Calculated properties

[SevenNet-l3i5 (machine-learned potential)] Ge2ZrSnO6 (Amm2) (remark: without LO-TO splitting): highest Γ-point phonon frequency = 786 cm⁻¹
[PBE] cubic ordered Cs0.25K0.75Cl (Pm-3m), -1.6% (001) biaxial strain (remark: without LO-TO splitting): highest Γ-point phonon frequency = 173 cm⁻¹
[PET-OMat-S (machine-learned potential)] rhombohedral Ta3Ni8Al (R3m) (remark: without LO-TO splitting): highest Γ-point phonon frequency = 407 cm⁻¹
[MACE-MPA-0 (machine-learned potential)] orthorhombic RhCuAl (Pmmm) (remark: without LO-TO splitting): highest Γ-point phonon frequency = 339 cm⁻¹
[r2SCAN] cubic ordered Si0.5Sn0.5 (Fm-3m) (remark: without LO-TO splitting): highest Γ-point phonon frequency = 186 cm⁻¹
[PBE] wurtzite BP (P6_3mc) (remark: without LO-TO splitting): highest Γ-point phonon frequency = 798 cm⁻¹ [experimental value: BP (zinc blende, F-43m): highest zone-centre phonon 794 cm⁻¹ (300 K, Raman scattering)]
[RPBE] diamond cubic Si (Fd-3m) (remark: without LO-TO splitting): highest Γ-point phonon frequency = 496 cm⁻¹ [experimental value: highest zone-centre phonon 520 cm⁻¹ (diamond cubic, single crystal, micro-Raman)]
[PBEsol] tetragonal RuFe2Pd (P4/mmm) (remark: not the ground state; without LO-TO splitting): highest Γ-point phonon frequency = 238 cm⁻¹